Q: What does r2SCAN meta-GGA give for NdCrAsO (space group P4/nmm) (remark: 4f moments left out)?
A: The highest magnetic moment on any atom is 3.03 Bohr magnetons, the Js is 0.00 T, the magnitude of the spin polarisation of the Fermi-level density of states is 0.0 % and the energy of the lowest non-ferromagnetic order relative to the ferromagnetic state is -150 meV per magnetic atom.

Task: estimate the r2SCAN meta-GGA result for YAP (yttrium monoaluminate).
Answer: mass density 5.35 g cm⁻³, E_compound − E_competing phases -2 meV per atom and cohesive energy (E_coh) 6.89 eV atom⁻¹
Experimentally, it has a density of 5.36 g/cm³ (GdFeO3 type).

Task: estimate the r2SCAN meta-GGA result for Ba3Al2F12 (barium aluminum fluoride) (space group P-4m2).
Answer: mean atomic volume 15.6 Å3/atom
Experiment gives Ba3Al2F12 (Pnnm) a volume of 14.05 Å³/atom (diffraction).

Task: estimate the r2SCAN meta-GGA result for CaMn2Si2 (calcium manganese silicide) (space group I4/mmm).
Answer: mass density 3.89 g cm⁻³, E_compound − E_competing phases -22 meV per atom, cohesive energy (E_coh) 4.07 eV atom⁻¹ and Fermi-level density of states 0.33 per eV per atom

Task: estimate the r2SCAN meta-GGA result for AlOF (space group P4/mmm).
Answer: mean atomic volume 8.8 Å3/atom

Q: What does r2SCAN meta-GGA give for wurtzite lithium bromide?
A: The formation enthalpy is -1.74 eV atom⁻¹.
Experiment gives LiBr (cubic, Fm-3m) a formation enthalpy of -350 kJ/mol.

Q: What does r2SCAN meta-GGA give for Y2Mn2O3Se2 (space group I4/mmm)?
A: The mass density is 5.50 g cm⁻³ and the cohesive energy (E_coh) is 5.63 eV atom⁻¹.

Task: estimate the r2SCAN meta-GGA result for Co2MnGe (space group Fm-3m).
Answer: mass density 8.87 g cm⁻³, E_compound − E_competing phases -44 meV per atom, cohesive energy (E_coh) 4.41 eV atom⁻¹ and Fermi-level density of states 0.31 per eV per atom

Task: estimate the r²SCAN+U result for FeAlO3 (iron aluminum oxide) (space group R3c).
Answer: highest magnetic moment on any atom 3.92 Bohr magnetons, Js 0.00 T and energy of the lowest non-ferromagnetic order relative to the ferromagnetic state -138 meV per magnetic atom
Experimentally, FeAlO3 (orthorhombic, Pna21) has a saturation moment per atom of 0.08 μB (powder, approximate, spontaneous magnetization per Fe).

Q: What does r2SCAN meta-GGA give for KSrAs (potassium strontium arsenide) (space group P4/nmm)?
A: The formation enthalpy is -0.96 eV atom⁻¹.

Q: What does r2SCAN meta-GGA give for FLaMnSi (space group P4/nmm)?
A: The formation enthalpy is -1.92 eV atom⁻¹.

Q: What does r2SCAN meta-GGA give for L10 MnPd?
A: The magnetic moment per atom is 0.00 μB per atom.

Task: estimate the r2SCAN meta-GGA result for Mn5FeZn2C2 (space group P4/mmm).
Answer: mass density 6.53 g cm⁻³, cohesive energy (E_coh) 3.98 eV atom⁻¹ and Fermi-level density of states 0.329 per eV per atom

Q: What does r²SCAN+U give for NaMn2GaO4 (sodium manganese gallium oxide) (space group I-42m)?
A: The mass density is 4.21 g cm⁻³ and the E_compound − E_competing phases is 26 meV per atom.

Task: estimate the r2SCAN meta-GGA result for La2Co15Br2 (lanthanum cobalt bromide) (space group P-3).
Answer: ε_misfit for the best simple lattice match to h-BN(0001) without symmetry breaking 1.3 %

Task: estimate the r2SCAN meta-GGA result for diaspore (aluminium oxide hydroxide).
Answer: mean atomic volume 7.4 Å3/atom
Experimentally, it has a volume of 7.38 Å³/atom (diffraction).